HSE06@PBE gives AlGaNP (Cm, no. 8) (-2% (010) biaxial strain) a calculated minimum direct energy gap of 1.141 eV.

HSE06@PBE predicts that ordered In0.5Ga1.5O3 (R3, no. 146) (ε = +2.4% along [0001], all other strain components zero) has a calculated minimum direct energy gap of 3.293 eV. As measured, In0.5Ga1.5O3 (alloy, monoclinic beta-Ga2O3 type (dominant), C2/m) has a band gap of 4.55 eV (film).

GGA-PBEsol gives an atomically thin sheet of ordered Hf0.8Ti0.2Se2 (strained +1% along both in-plane axes) (remark: doubtful: the gap is so narrow that the bands may be crossed or inverted) a calculated minimum direct energy gap of 0.123 eV.

rSCAN predicts that hexagonal CrSi2 has a calculated minimum direct energy gap of 0.756 eV. Measurements on CrSi2 (P6222) find a smallest direct gap of 0.67 eV (optical absorption).

TPSS predicts that AgZn2InSe4 (Pm) (-3.6% biaxial strain in the (001) plane) (remark: doubtful: the gap is so narrow that the bands may be crossed or inverted) has a calculated minimum direct energy gap of 0.054 eV.

r²SCAN gives ScIn2N3 (Cmc21) a calculated minimum direct energy gap of 2.027 eV.

HSE06@PBE gives Ag4FCl3 (P4/mmm) (+1% biaxial strain in the (110) plane) a calculated minimum direct energy gap of 3.654 eV.

r²SCAN predicts that Al3GaMg2O8 (C2/m, no. 12) (under biaxial strain of -2.4% in the (100) plane, other dimensions fixed) has a calculated minimum direct energy gap of 4.979 eV.